Calculated properties

Bi2ZnB2O7 [Pba2, #32] | DFT (LDA) | lattice constant a: 10.668 Å | lattice constant b: 10.816 Å | lattice constant c: 4.846 Å; vs measured: a = 10.823, b = 11.016, c = 4.884 Å (293 K, diffraction, on the paper's own axes)
intermetallic LaRh [Cmcm, #63] | revTPSS | energy of formation: -0.58 eV/atom; vs measured: formation enthalpy = -113 kJ/mol (298 K, high temperature calorimetry)
MnWO4 [P2/c] | DFT-PBE | highest phonon at Γ with LO-TO splitting: 795 cm⁻¹
2D layered perovskite Cs3Sb2I9 | DFT-HSE06 | calculated band gap: 2.00 eV; vs measured: band gap = 2.05 eV (layered perovskite)